Simulation summary

When a neutral Te interstitial in TeSe5 (space group P1) (30-atom cell, Te-rich) is calculated with GGA-PBE (remark: doubtful: it includes the strain energy of another functional's geometry), the formation enthalpy is 2.71 eV. We ran LDA on the diyttrium carbide electride(11-20) surface (space group R-3m, rhombohedral) (3.6 Å thick) and found that its work function Φ is 2.85 eV. When Y2C (R-3m) is measured, the work function is 2.9 eV (polycrystal, photoelectron spectroscopy). When a film, in (010) orientation, of ZrWSi₂ (≈10-Å-thick layer with the outermost Zr substituted by Ta, indices in the ordered crystal's lattice basis) is calculated with PBE+SOC, the near-Fermi-level density of states (DOS, window half-width ≈ 0.2 eV) is 0.871 states/eV per atom. When the ordered Mg₀.₂₅Zn₀.₇₅O(0 1 0) surface (space group Amm2, orthorhombic) (7.9 Å thick) is calculated with WC (remark: doubtful: the gap is so narrow that the bands may be crossed or inverted), the calculated minimum direct band gap is 0.085 eV. Measurements on Mg0.25Zn0.75O (alloy, wurtzite, P63mc) find a band gap of 3.8 eV (film, 300 K, optical absorption).